First-principles data

According to DFT (PBEsol), NbW3Ti2C6 (C2/m) has a calculated band gap of 0.0 eV.
At the HSE06@PBE level, the (110) surface of zinc-blende InP (F-43m) (6.2 Å film) shows a calculated band gap of 1.1 eV. Measurements on bulk InP (F-43m) find a band gap of 1.3 eV (300 K).
At the DFT (PBEsol) level, In3GaAl4P6As2 (Pm) shows a calculated band gap of 0.8 eV.
At the optB88-vdW level, a (1 1 1)-oriented antifluorite magnesium stannide surface (d_slab = 11.7 Å) (remark: doubtful: the gap is so narrow that the bands may be crossed or inverted) shows a calculated band gap of 0.1 eV. In experiments on bulk Mg2Sn (C1, Fm-3m), the band gap is 0.33 eV.
According to PBEsol+D3(BJ), a (1 0 0)-oriented BaBiO2Cl surface (Cmcm) (d_slab = 5.8 Å) has a calculated band gap of 2.6 eV. When bulk BaBiO2Cl (Cmcm) is measured, the band gap is 3.71 eV (powder, UV-vis diffuse reflectance).
According to DFT (PBEsol), the (1 1 0) surface of iron (Fe) (Fm-3m) (d_slab = 3.6 Å) (remark: doubtful) has a calculated band gap of 0.0 eV. In experiments on bulk Fe (Im-3m), the band gap is 0 eV (a metal, no gap).
According to HSE06@PBE, the (001) surface of SrCaGe (Pnma) (9.2 Å film) has a calculated band gap of 0.4 eV.
At the HSEsol level, rhombohedral Al4C3 (R-3m) shows a calculated band gap of 2.1 eV. As measured, it has a band gap of 2.3 eV (single crystal, optical absorption).
According to HSE06@PBE, HfSnSiGeO8 (I-4m2) has a calculated band gap of 4.1 eV.
At the HSE06 hybrid DFT level, the (010) surface of Sc4InN5 (Immm) (4.5 Å film) shows a calculated band gap of 2.2 eV.
At the r2SCAN meta-GGA level, aluminum nitride (AlN) shows a calculated band gap of 4.9 eV. When it is measured, the band gap is 6.2 eV (2H, direct).
At the HSE06@PBE level, MgTa2O6 (P42/mnm) shows a calculated band gap of 4.7 eV. In the lab, MgTa2O6 (P42/mnm) shows an optical gap of 4.28 eV (at an unstated temperature, from the absorption edge in transmission, on a single crystal).
At the optB88-vdW level, B3 beryllium selenide shows a calculated band gap of 3.2 eV. In the lab, it shows a band gap of 4.3 eV (adamantine, 300 K).
At the DFT (PBE) level, a nanosheet of hafnium disulphide (HfS2) (P63mc) (2L) shows a calculated band gap of 1.2 eV. As measured, bulk HfS2 (C6) has a band gap of 1.96 eV (indirect).
According to AM05, the (010) surface of ZrO2 (Pnma) (3.4 Å film) has a calculated band gap of 4.3 eV. Experimentally, bulk ZrO2 (P21/c) has a band gap of 5.5 eV.
According to WC, the (111) surface of L12 Ni3Fe (Pm-3m) (8.2 Å film) has a calculated band gap of 0.0 eV.
According to HSE06@PBE, Al12P9SbAs2 (Cm) has a calculated band gap of 1.6 eV.
At the PBE0@PBE level, Li2TaNbS6 (R3) shows a calculated band gap of 2.4 eV.
According to PBE+D3(BJ), a nanosheet of Sb2SSeTe (R3m) (2L) has a calculated band gap of 0.5 eV.
According to revTPSS, the (010) surface of In3AlAs4 (Cm) (4.2 Å film) has a calculated band gap of 1.7 eV.
At the PBE+D3(BJ) level, HfVSe2Te2 (Pm) shows a calculated band gap of 0.0 eV.
At the DFT (PBEsol) level, δ-tungsten mononitride shows a calculated band gap of 0.0 eV.
At the HSEsol level, a (1 1 0)-oriented chalcopyrite copper gallium disulfide surface (d_slab = 7.5 Å) shows a calculated band gap of 2.6 eV. As measured, bulk CuGaS2 (chalcopyrite, I-42d) has a band gap of 2.4 eV.
At the DFT (PBE) level, a (11-20)-oriented Si2GeSn surface (R3m) (d_slab = 4.1 Å, hydrogen termination) shows a calculated band gap of 2.0 eV.
According to BLYP, alpha-quartz silicon dioxide (P3221) has a calculated band gap of 5.9 eV. Experiment gives it a band gap of 9.0 eV (quartz, approximate).
According to revPBE, a (1 0 0)-oriented ZrTiN2 surface (Pmmn) (d_slab = 4.6 Å) has a calculated band gap of 0.0 eV.
At the TPSS level, YRe2GeC (Cmcm) shows a calculated band gap of 0.0 eV.
At the rVV10 level, a nanosheet of MoSTe (R3m) (1-layer-thick film) shows a calculated band gap of 0.9 eV.
According to PW91, a (10-10)-oriented slab of TiMoN2 (≈7 Å thick, N → C substitution at the outermost N sites) has a calculated band gap of 0.0 eV.
According to HSE06@PBE, a (10-10)-oriented 4H-silicon carbide surface (d_slab = 8.0 Å, hydrogen termination) has a calculated band gap of 3.8 eV. As measured, bulk SiC (4H, P63mc) has a band gap of 3.3 eV.
According to DFT (PBE), a (11-20)-oriented HfZr surface (P-6m2) (d_slab = 9.5 Å) has a calculated band gap of 0.0 eV.
At the PBE+D3(BJ) level, the (10-10) surface of wurtzite CdTe (P63mc) (4.0 Å film) shows a calculated band gap of 1.8 eV. As measured, CdTe (P63mc) has a band gap of 1.47 eV (film, UV-Vis absorption).